MoTiC₂ (R3̄m), -1.2% uniaxial strain along [0001] | r²SCAN | average volume per atom 10.1 Å³/atom
TiZr₂HfN₄ (Pmm2), +2% biaxial strain in the (001) plane | PET-MAD-S 1.6 (machine-learned potential) | average volume per atom 11.7 Å³/atom
AlIn₃N₄ (C2/m), +2% uniaxial strain along [010] | PBE | average volume per atom 12.1 Å³/atom
SnSiO₄ (P2), -1.5% uniaxial strain along [100] | rigid-ion Morse (force field) | average volume per atom 14.7 Å³/atom
AlTi₆SiC₄ (P6̄m2) | PBEsol | average volume per atom 12.1 Å³/atom
RuHfSr₂O₆ (C2/m), +3% biaxial strain in the (001) plane | MACE-MPA-0 (machine-learned potential) | average volume per atom 13.7 Å³/atom
Bi₄TeSe₃ (R3̄m), -1% biaxial strain in the (0001) plane | GFN1-xTB (tight binding) | average volume per atom 25.9 Å³/atom
TiOCl (Pmmn) | LDA | average volume per atom 15.2 Å³/atom; vs measured: volume = 17.14 Å³/atom (diffraction)